DFT results

Formula	Symmetry	Method	Remark	Result	experiment
BaSnS₃	P2₁2₁2₁, No. 19	HSE06	-	theoretical lowest direct bandgap 3.30 eV; theoretical band gap with SOC 3.27 eV; density 3.88 g/cm³; E_hull (compound itself excluded from the hull) 5 meV/atom	BaSnS3 (monoclinic): density 4.14 g/cm³ (experimental)
ilmenite-type CaSnO₃	-	HSE06	-	theoretical lowest direct bandgap 5.06 eV	-
LiTmSiO4	Pnma	HSE06	4f levels left out	theoretical lowest direct bandgap 6.73 eV	-
AsTeS₂	P1, No. 1	HSE06	-	theoretical lowest direct bandgap 2.71 eV; theoretical band gap with SOC 2.28 eV	-
Y(SeO3)F	P21/c	HSE06	-	theoretical lowest direct bandgap 6.09 eV; theoretical band gap with SOC 5.89 eV; density 4.76 g/cm³; E_hull (compound itself excluded from the hull) 25 meV/atom	-
CuAlSnSe4	I-4	HSE06	-	theoretical lowest direct bandgap 1.58 eV; theoretical band gap with SOC 1.51 eV	CuAlSnSe4 (tetragonal): band gap 1.9 eV
Au₂SbS₂	C2/m, No. 12	HSE06	-	theoretical lowest direct bandgap 1.62 eV	-
AgHg2AlTe4	I-42m	r2SCAN	-	theoretical lowest direct bandgap 0.51 eV	-
alpha-CuInSe₂	-	HSE06	-	theoretical lowest direct bandgap 0.75 eV; theoretical band gap with SOC 0.66 eV	band gap 1.04 eV (chalcopyrite, 300 K), band gap 1.04 eV (chalcopyrite, single crystal, 300 K, spectroscopic ellipsometry)
spinel Co₂GeO₄	-	r2SCAN+U	-	theoretical lowest direct bandgap 2.32 eV; theoretical band gap with SOC 2.20 eV	band gap 3.16 eV (diffuse reflectance)
LiInO₂	I4₁/amd, No. 141	HSE06	-	theoretical lowest direct bandgap 4.10 eV; theoretical band gap with SOC 3.39 eV	band gap 4.0 eV (tetragonal, powder, UV-vis diffuse reflectance)
LaScS₃	Pnma, No. 62	HSE06	-	theoretical lowest direct bandgap 2.79 eV; density 4.09 g/cm³; E_hull (compound itself excluded from the hull) -22 meV/atom	-